{"compound": "LuO4Pa", "space_group": "P4/mmm, #123", "method": "r2SCAN", "net moment [μB per atom]": 0.0}
{"compound": "Heusler Cu2InTi", "expt.": "volume = 15.05 Å³/atom (diffraction)", "method": "r2SCAN", "volume [Å³ per atom]": 15}
{"compound": "Al2O7Si2", "space_group": "C2/c, #15", "system": "(11-1) face", "method": "r2SCAN", "ionization potential [eV]": 8.3}
{"compound": "H24Li2N8Te2", "space_group": "P-1, #2", "expt.": "volume = 10.34 Å³/atom (123 K, diffraction)", "method": "r2SCAN+rVV10", "volume [Å³ per atom]": 10}
{"compound": "stannite Cu2HgGeTe4", "space_group": "I-42m", "method": "r2SCAN+rVV10", "calculated band gap [eV]": 0.0}
{"compound": "Al2NP", "space_group": "I-42d, #122", "method": "r2SCAN", "volume [Å³ per atom]": 15}
{"compound": "LiCaH", "space_group": "P4/nmm", "method": "r2SCAN", "density [g/cm³]": 1.26, "energy above competing phases [meV/atom]": 35, "cohesive energy [eV/atom]": 2.31, "states at Fermi level [per eV per atom]": 0.47}
{"compound": "PbMg2F6", "space_group": "P-31m", "method": "r2SCAN", "bulk modulus [GPa]": 75}
{"compound": "CuIY", "space_group": "P-3m1, #164", "system": "(0001) face", "method": "r2SCAN+rVV10", "work function [eV]": 4.3}
{"compound": "CCo3In", "space_group": "Pm-3m, #221", "method": "r2SCAN+DMFT at 600 K with a fixed double counting", "magnetic ions' share of the states at the poorer edge of the gap by DMFT, taken as 0 if there is no gap or a wide band sets it [%]": 0.00, "mean lasting moment of the Co atoms by DMFT [μB]": 0.26}
{"compound": "Pt2Ta", "space_group": "Cmcm, #63", "method": "r2SCAN", "bulk modulus [GPa]": 265}
{"compound": "Bi2F7Tl", "space_group": "P2_1/c, #14", "system": "(001) face", "method": "r2SCAN+rVV10", "ionization potential [eV]": 7.2}
{"compound": "As2Ca2Cd", "space_group": "Cmc2_1, #36", "expt.": "band gap = 1.0 eV (UV/vis absorption)", "method": "HSE06, with r2SCAN's spin-orbit correction", "calculated band gap in the cell [eV]": 1.43}
{"compound": "BRb3S3", "space_group": "P2_1/c, #14", "method": "r2SCAN+rVV10", "energy of formation [eV per atom]": -1.2}
{"compound": "Bi2O7Ru2", "space_group": "Fd-3m, #227", "system": "(110) face", "method": "r2SCAN", "work function [eV]": 4.6}
{"compound": "AsMnPd", "space_group": "P-62m, #189", "method": "r2SCAN", "energy of formation [eV per atom]": -0.4}
{"compound": "SSeSn2", "space_group": "Pmc2_1, #26", "system": "(010) face", "method": "r2SCAN+rVV10", "surface energy [J/m²]": 0.4}
{"compound": "monoclinic FeGe", "expt.": "FeGe (cubic B20, P213): bulk modulus = 135 GPa (230 K, high-pressure synchrotron powder diffraction)", "method": "r2SCAN", "bulk modulus [GPa]": 109}
{"compound": "VW3", "space_group": "Fm-3m, #225", "system": "(331) face", "method": "r2SCAN", "work function [eV]": 4.5}
{"compound": "Ba2MgO3", "space_group": "Fddd, #70", "system": "(001) face", "method": "r2SCAN", "remark": "perhaps lowered by a distortion", "surface energy [J/m²]": 0.2}
{"compound": "PdSnZr", "space_group": "P6_3/mmc, #194", "expt.": "PdSnZr (AgAsMg type, F-43m): density = 8.32 g/cm³ (powder, X-ray density)", "method": "r2SCANh", "density [g/cm³]": 9.12, "energy above competing phases [meV/atom]": 184}
{"compound": "K2NaAlO3", "space_group": "Cmme", "method": "HSE06", "calculated band gap [eV]": 4.8}
{"compound": "LuAlO3", "space_group": "Pnma", "system": "(121) surface", "method": "r2SCAN", "ionization potential [eV]": 6.6}
{"compound": "Fe6Ga2Al", "space_group": "C2/m", "method": "r2SCAN+DMFT at 600 K with a fixed double counting, paramagnetic", "paramagnet's gap by DMFT [eV]": 0.0, "largest instantaneous local moment along one axis by DMFT [μB]": 2.24, "lasting local moment by DMFT [μB]": 1.57}
{"compound": "PbPdZr", "space_group": "P6_3/mmc, #194", "system": "(11-20) face", "method": "r2SCAN", "work function [eV]": 4.3}
{"compound": "GaO3Si", "space_group": "P-31m, #162", "method": "r2SCAN+rVV10", "density [g/cm³]": 4.27, "energy above competing phases [meV/atom]": 43, "cohesive energy [eV/atom]": 5.79}
{"compound": "SbSeSn", "space_group": "C2/m, #12", "system": "(100) face", "method": "r2SCAN+rVV10", "surface energy [J/m²]": 0.2}
{"compound": "B3Fe5", "space_group": "I4/mcm, #140", "system": "(102) face", "method": "r2SCAN", "surface energy [J/m²]": 2.6}
{"compound": "euclase (AlBeHO5Si)", "system": "(010) face", "method": "r2SCAN+rVV10", "surface energy [J/m²]": 0.9}
{"compound": "C2WY", "space_group": "Pnma, #62", "method": "r2SCAN", "energy of formation [eV per atom]": -0.4}
{"compound": "H4MgSr", "space_group": "Cmc2_1, #36", "method": "the RPA on formation and cohesion (on r2SCAN's orbitals)", "cohesive energy by the RPA [eV per atom]": 2.52, "formation energy by the RPA [eV per atom]": -0.48}
{"compound": "As4CdIn2Sn", "space_group": "I-42m, #121", "system": "(103) face", "method": "r2SCAN", "surface energy [J/m²]": 0.6}